First-principles data

rhombohedral InGa2AlO6 (R3), neutral antisite Ga on the In sublattice, 40-atom supercell / HSE06@PBE / calculated widest gap near the Fermi level: 4.264 eV / calculated gap between filled and empty levels: 4.264 eV
O3-NaCoO2 / DFT-PBEsol / volume: 9.3 Å³/atom
monoclinic ordered Si0.25Ge0.75 (Cc) / GFN1-xTB (tight binding) / density of states within about 0.4 eV of the Fermi level: 0.175 states/eV per atom / energy of mixing from Si and Ge in the Ia-3 structure: -43.01 meV/atom
cubic Cr3Te (Fm-3m) / DFT (LDA) / density of states within about 0.2 eV of the Fermi level: 1.250 states/eV per atom / mean Fermi velocity: 2.521 10⁵ m/s / spin polarisation near the Fermi level: 43.61 % / largest spin moment on one atom: 1.375 μB
HfTi7Si8 (Pm), neutral Si vacancy (site 1 of 8), 32-atom cell, from the pure elements / DFT-r2SCAN / defect formation energy: 2.76 eV
rhombohedral Al2O3 (R-3) / DFT-PBE / lattice constant a: 4.850 Å / lattice constant c: 13.56 Å
LiInSe2 (Pna21), neutral In vacancy, 32-atom cell / DFT-PBEsol / calculated widest gap near the Fermi level: 1.242 eV / calculated gap between filled and empty levels: 0.085 eV; vs experimental value: undoped LiInSe2 (Pna21): band gap = 2.83 eV (298 K)
Mo2WSn6 (C222) / DFT-r2SCAN (remark: doubtful: the gap is so narrow that the bands may be inverted) / mean electron mass: 0.47 m_e
W2S3Se (P3m1), neutral Se vacancy, 24-atom cell / GFN1-xTB (tight binding) / calculated widest gap near the Fermi level: 0.316 eV / calculated gap between filled and empty levels: 0.316 eV
Sn4S3Se (Pm) / rev-vdW-DF2 / volume: 25.4 Å³/atom
trigonal GaAl2P3 (P3m1), (11-20)-oriented surface, t_film = 7.7 Å / DFT (LDA) / calculated smallest direct gap: 1.426 eV
orthorhombic TlI, 2D sheet, 1L nanosheet / rev-vdW-DF2 / cleavage energy: 0.31 J/m2
monoclinic GaAl5Sb6 (Pm), neutral Sb vacancy (site 6 of 6), 24-atom supercell, elemental reference states / PBE+D3 (remark: doubtful: it includes the strain energy of another functional's geometry) / defect formation energy: 3.27 eV
beta-HgS (F-43m), (110)-oriented surface, t_film = 4.2 Å / PBEsol+D3(BJ) / electron affinity: 4.03 eV
ordered CrBr2.5Cl0.5, 2D sheet / DFT-PBEsol (remark: doubtful: the cell and its end members may not have kept one structure) / energy of mixing from CrCl3 and CrBr3 as such sheets: 1.799 meV/atom
tetragonal Zr2CN (P4/nmm), neutral N vacancy, 32-atom supercell, elemental reference states / PET-MAD-S 1.6 (machine-learned potential) / defect formation energy: 3.49 eV
TiSTe, neutral Te vacancy in a sheet, supercell of 36 atoms at an in-plane biaxial strain of +3% / r2SCAN+D3(BJ)-ATM / density of states within about 0.4 eV of the Fermi level: 0.372 states/eV per atom / spin polarisation near the Fermi level: 35.31 % / net spin moment of the cell: 2.009 μB / largest spin moment on one atom: 0.248 μB
rhombohedral GeSi2N4 (R3m), C dopant on a N site (site 3 of 4), substitution level 1/16 / PBE+D3 (remark: doubtful: it includes the strain energy of another functional's geometry) / substitution energy: 3.60 eV
trigonal Ge3C (P3m1), (11-20)-oriented surface, t_film = 7.2 Å / DFT-PBEsol / mean distance to the nearest neighbour: 2.078 Å / distance between the film's outermost nuclei: 7.119 Å / shortest distance between two atoms: 1.891 Å
tetragonal ordered Hf0.5Ti0.5O2 (I-4m2) / DFT-HSE06 / calculated band gap: 3.65 eV; vs experimental value: Hf0.5Ti0.5O2 (orthorhombic, Pbcn): optical gap = 3.42 eV (nanostructure, nanocrystalline sputtered film, allowed indirect transition, optical transmission)
orthorhombic FeNiB2 (Pmc2_1) / DFT-PBE / density of states within about 0.4 eV of the Fermi level: 0.450 states/eV per atom
half-Heusler LiCdAs, (110)-oriented surface, t_film = 4.5 Å / DFT-PBEsol / ionization energy: 4.35 eV
orthorhombic Sb2Se3 (Pnma), 2D sheet, 4-layer stack / HSE06@PBE / ionization energy: 5.28 eV; vs experimental value: Sb2Se3 (orthorhombic, Pbnm setting, Pnma): ionisation energy = 5.13 eV ((100) face, XPS valence band edge and secondary electron cut-off)
InGaAl2S6 (Cm), (010) surface, 5.5 Å film / DFT-PBE (remark: doubtful: it includes the strain energy of another functional's geometry) / surface energy: 0.28 J/m2